cubic ZrAl<sub>3</sub> by r²SCAN+rVV10 => crystallographic density D<sub>x</sub> 4.21 g/cm3, energy relative to the most stable decomposition products 23 meV atom⁻¹, cohesive energy E<sub>c</sub> 4.81 eV per atom, N(E<sub>F</sub>) 0.42 per eV per atom [expt.: ZrAl3 (tetragonal, I4/mmm): density = 4.1 g/cm³]
ZnInPTe (space group R3m) by r²SCAN+rVV10 => modulus of rigidity (G) 28 GPa, modulus of elasticity 74 GPa
LiTl<sub>7</sub>S<sub>8</sub>O<sub>24</sub>F<sub>8</sub> (space group Cm) by HSE06 => formation enthalpy -1.5 eV per atom
Ta3Ni7 (space group P-1), (001) surface by r2SCAN => r2SCAN energy change on adsorption of CH<sub>4</sub> without dissociation -0.33 eV
potassium magnesium oxide (K<sub>6</sub>MgO<sub>4</sub>) (space group P6<sub>3</sub>mc), (10-10) face by r²SCAN+rVV10 => valence band maximum below the vacuum level 1.8 eV
ScPtCd (space group Cmcm) by r2SCAN => atomic volume 19 Å^3/atom
titanium vanadium oxide (Ti<sub>2</sub>VO<sub>5</sub>) (space group C2/c), (10-1) face by r²SCAN+U+rVV10 => specific surface energy 1.5 J/m2
Sr4Al6WO16 (space group I-43m) by DD-RSH-CAM with spin-orbit coupling => calculated band gap E<sub>g</sub> 7.7 eV
farringtonite Mg<sub>3</sub>(PO<sub>4</sub>)<sub>2</sub> (space group P2<sub>1</sub>/c) by r²SCAN+U, scaled to measurement => Mn²⁺ emission energy (r2SCAN+U) 1.96 eV
ScP<sub>3</sub>O<sub>9</sub> (space group P-1) by PBE0 => bandgap calculated with the PBE0 hybrid functional 8.34 eV
Fe2In2S5 (space group P2/c) by r²SCAN+rVV10 => modulus of rigidity (G) 17 GPa, modulus of elasticity 44 GPa
intermetallic SrLa<sub>4</sub>Pt<sub>4</sub> (space group I4/m) by r2SCAN => calculated band gap E<sub>g</sub> 0.0 eV
PrPt3B (space group P4mm) by r2SCAN (remark: 4f moments left out) => net magnetization 0.0 μB per atom
Zr<sub>24</sub>Al<sub>6</sub>C<sub>18</sub>F (space group P-62m), spin-unpolarized by r2SCAN => crystallographic density D<sub>x</sub> 5.84 g/cm3, cohesive energy E<sub>c</sub> 7.00 eV per atom, N(E<sub>F</sub>) 0.202 per eV per atom
ZnNiGeO<sub>4</sub> (space group Pnma) by HSE06 => net magnetization 0.0 μB per atom
Hg3Cd8ReTe12 (space group P1) by r²SCAN+rVV10 => max. atomic moment 1.72 μB, saturation magnetic polarisation J<sub>s</sub> 0.04 T
lanthanum magnesium gallium oxide (LaMgGa<sub>3</sub>O<sub>7</sub>) (space group Cmm2) by PBEsol ΔSCF, scaled to measurement => estimated position of the lowest-energy 4f–5d absorption of trivalent cerium 3.28 eV
monoclinic BiMnO<sub>3</sub> (space group C2/c) by r²SCAN+U => atomic volume 12 Å^3/atom
calcium yttrium oxide (CaY<sub>2</sub>O<sub>4</sub>) (space group Pnma) by HSE06 => formation enthalpy -3.4 eV per atom
intermetallic Y<sub>3</sub>Au<sub>4</sub>Ga<sub>7</sub> (space group C2/m) by r2SCAN => atomic volume 19 Å^3/atom
ErPtSi (space group Pnma), (210) surface by r2SCAN => specific surface energy 1.6 J/m2
terbium copper oxide (TbCuO<sub>2</sub>) (space group R-3m) by r2SCAN => K<sub>0</sub> 130 GPa
intermetallic SrPd<sub>3</sub>Al<sub>2</sub> (space group P6/mmm) by r2SCAN => atomic volume 18 Å^3/atom
Cu2ZnSiTe3S (space group Cm) by HSE06 => calculated band gap E<sub>g</sub> 1.1 eV
CaPtZn (space group Imma) by r²SCAN+rVV10 => calculated band gap E<sub>g</sub> 0.0 eV
silver oxide (Ag<sub>3</sub>O<sub>4</sub>) (space group P2<sub>1</sub>/c) by r2SCAN => crystallographic density D<sub>x</sub> 7.03 g/cm3, energy relative to the most stable decomposition products 42 meV atom⁻¹, cohesive energy E<sub>c</sub> 2.93 eV per atom, N(E<sub>F</sub>) 0.38 per eV per atom
UN (space group R-3m), neutral N vacancy, N-rich by r2SCAN => defect formation enthalpy ΔH<sub>f</sub> 4.5 eV
barium silver tin sulfide (BaAg<sub>2</sub>SnS<sub>4</sub>) (space group P3<sub>1</sub>21) by the study of doping limits (r²SCAN, against HSE06's band edges) => lowest Fermi level attainable by p-type doping, referenced to the VBM -0.31 eV
gallium aluminum antimonide (GaAlSb<sub>2</sub>) (space group R3m) by HSE06 => net magnetization 0.0 μB per atom
ilmenite-type TiSnO<sub>3</sub> by r²SCAN+U+rVV10 => formation enthalpy -2.6 eV per atom
intermetallic Ta<sub>3</sub>W<sub>13</sub> (space group Amm2) by r2SCAN => DFT-r2SCAN adsorption energy of atomic hydrogen -1.06 eV, DFT-r2SCAN adsorption energy of atomic chlorine -2.33 eV, r²SCAN adsorption energy difference ΔE_H* − ΔE_Cl* 1.27 eV
NaTaSiO<sub>5</sub> (space group C2/c) by HSE06 => calculated smallest direct band-gap energy E<sub>g</sub>,dir 5.52 eV, calculated band gap including spin-orbit coupling 5.44 eV